We ran r²SCAN on Ga2Al2SnO8 [C2/m] (remark: without LO-TO splitting) and found that its maximum zone-center phonon frequency (no LO-TO splitting) is 850 1/cm.
When ordered Hf0.8Ti0.2N [I4/mmm] is calculated with PET-MAD-S 1.6 (machine-learned potential) (remark: without LO-TO splitting), the maximum zone-center phonon frequency (no LO-TO splitting) is 613 1/cm.
When zinc-blende copper monochloride [F-43m] (-0.75% biaxial strain in the (110) plane) is calculated with PBE+D3(BJ) (remark: without LO-TO splitting), the maximum zone-center phonon frequency (no LO-TO splitting) is 175 1/cm. In the lab, unstrained CuCl (F-43m) shows a highest zone-centre phonon of 166 cm⁻¹ (4.2 K, inelastic neutron scattering).
When HfZr2Se6 [Immm] is calculated with MACE-MPA-0 (machine-learned potential) (remark: doubtful: it relaxed to a cell whose proportions differ from the given one's by over 8%; without LO-TO splitting), the maximum zone-center phonon frequency (no LO-TO splitting) is 192 1/cm.
When MgBe2P2 [P-3m1] is calculated with PET-OMat-S (machine-learned potential) (remark: without LO-TO splitting), the maximum zone-center phonon frequency (no LO-TO splitting) is 503 1/cm.
When Ga2AlPAs2 [Imm2] is calculated with PET-OMat-S (machine-learned potential) (remark: without LO-TO splitting), the maximum zone-center phonon frequency (no LO-TO splitting) is 403 1/cm.
When ZrTiO4 [Cmmm] (-0.8% biaxial strain in the (100) plane) is calculated with GGA-PBEsol (remark: without LO-TO splitting), the maximum zone-center phonon frequency (no LO-TO splitting) is 798 1/cm. When unstrained ZrTiO4 (zirconium titanate, Zr/Ti disordered, Pbcn) is measured, the highest zone-centre phonon is 790 cm⁻¹ (powder, Raman spectroscopy).
We ran GGA-PBEsol on an isolated sheet of stannous selenide (remark: without LO-TO splitting) and found that its maximum zone-center phonon frequency (no LO-TO splitting) is 199 1/cm.
When a sheet of GaN is calculated with PET-OMat-S (machine-learned potential) (remark: without LO-TO splitting), the maximum zone-center phonon frequency (no LO-TO splitting) is 691 1/cm.
We ran SevenNet-l3i5+D3(BJ) (machine-learned potential) on AlB2N3 [P63/mmc] (remark: without LO-TO splitting) and found that its maximum zone-center phonon frequency (no LO-TO splitting) is 1373 1/cm.
We ran GGA-PBE on a sheet of HfSeTe (+3% biaxial strain in its plane) (remark: without LO-TO splitting) and found that its maximum zone-center phonon frequency (no LO-TO splitting) is 190 1/cm.
When ordered W0.25Mo0.75S2 [P-6m2] is calculated with GFN1-xTB (tight binding) (remark: doubtful: it relaxed to a cell whose proportions differ from the given one's by over 8%; without LO-TO splitting), the maximum zone-center phonon frequency (no LO-TO splitting) is 443 1/cm.
When rutile germanium(IV) oxide [P42/mnm] (-0.75% uniaxial strain along [110]) is calculated with rigid-ion Morse (force field) (remark: without LO-TO splitting), the maximum zone-center phonon frequency (no LO-TO splitting) is 982 1/cm. Experiment gives unstrained GeO2 (rutile-type, P42/mnm) a highest zone-centre phonon of 873 cm⁻¹ (300 K, micro-Raman spectroscopy).
We ran PET-OMat-S+D3(BJ) (machine-learned potential) on an isolated sheet of ZrSnSe4 (+6% biaxial strain in its plane) (remark: without LO-TO splitting) and found that its maximum zone-center phonon frequency (no LO-TO splitting) is 221 1/cm.
When an isolated sheet of germanium(II) selenide is calculated with GGA-PBE (remark: without LO-TO splitting), the maximum zone-center phonon frequency (no LO-TO splitting) is 227 1/cm.
When InAu7O4 [C2/m] is calculated with r²SCAN (remark: without LO-TO splitting), the maximum zone-center phonon frequency (no LO-TO splitting) is 581 1/cm.
When MnCoSe [F-43m] is calculated with DFT-LDA (remark: without LO-TO splitting), the maximum zone-center phonon frequency (no LO-TO splitting) is 269 1/cm.
We ran GGA-PBEsol on vacancy-ordered double perovskite cesium hexachlorotellurate(IV) (-1.5% uniaxial strain along [110]) (remark: without LO-TO splitting) and found that its maximum zone-center phonon frequency (no LO-TO splitting) is 279 1/cm. When unstrained Cs2TeCl6 (Fm-3m) is measured, the highest zone-centre phonon is 289 cm⁻¹ (single crystal, Raman).
We ran DFT-LDA on lanthanum yttriate [P-3m1] (+1.2% biaxial strain in the (0001) plane) (remark: without LO-TO splitting) and found that its maximum zone-center phonon frequency (no LO-TO splitting) is 555 1/cm.
When KLaHf2O6 [P4/mmm] is calculated with GGA-PBEsol (remark: without LO-TO splitting), the maximum zone-center phonon frequency (no LO-TO splitting) is 785 1/cm.
When Li6O2ClBr [P4/mmm] is calculated with r2SCAN+D4 (remark: doubtful; without LO-TO splitting), the maximum zone-center phonon frequency (no LO-TO splitting) is 609 1/cm.
We ran SevenNet-l3i5+D3(BJ) (machine-learned potential) on CsHgSb [P63/mmc] (remark: without LO-TO splitting) and found that its maximum zone-center phonon frequency (no LO-TO splitting) is 117 1/cm.
We ran GGA-PBEsol on NiAgCu2 [P-3m1] (remark: without LO-TO splitting) and found that its maximum zone-center phonon frequency (no LO-TO splitting) is 272 1/cm.
When In6P3AsSb2 [Pm] is calculated with SevenNet-0 (machine-learned potential) (remark: without LO-TO splitting), the maximum zone-center phonon frequency (no LO-TO splitting) is 289 1/cm.
When MgScAlO4 [R3m] (at 2 GPa) is calculated with PET-OMAD-S (machine-learned potential) (remark: without LO-TO splitting), the maximum zone-center phonon frequency (no LO-TO splitting) is 717 1/cm. Experiment gives MgScAlO4 (alloy, R-3m) at ambient pressure a highest zone-centre phonon of 840 cm⁻¹ (polarised Raman scattering).
When Pb5SnS3Se3 [Cm] is calculated with PET-MAD-S 1.6 (machine-learned potential) (remark: without LO-TO splitting), the maximum zone-center phonon frequency (no LO-TO splitting) is 210 1/cm.
We ran GGA-PBE on TiSiC2 [P3m1] (-2% biaxial strain in the (0001) plane) (remark: without LO-TO splitting) and found that its maximum zone-center phonon frequency (no LO-TO splitting) is 731 1/cm.
We ran PET-MAD-S 1.6 (machine-learned potential) on Ti4AlC2Sb [P-6m2] (remark: without LO-TO splitting) and found that its maximum zone-center phonon frequency (no LO-TO splitting) is 604 1/cm.
When ordered PbTe0.25Se0.75 [Pm-3m] is calculated with GFN1-xTB (tight binding) (remark: without LO-TO splitting), the maximum zone-center phonon frequency (no LO-TO splitting) is 111 1/cm.
We ran MACE-MPA-0 (machine-learned potential) on Sc3AlO6 [Cm] (remark: without LO-TO splitting) and found that its maximum zone-center phonon frequency (no LO-TO splitting) is 696 1/cm.
When Ga2NP [P3m1] is calculated with PET-MAD-S 1.6 (machine-learned potential) (remark: without LO-TO splitting), the maximum zone-center phonon frequency (no LO-TO splitting) is 575 1/cm.
When CaPbTi2S6 [P4/mmm] is calculated with PET-OMat-S (machine-learned potential) (remark: without LO-TO splitting), the maximum zone-center phonon frequency (no LO-TO splitting) is 394 1/cm.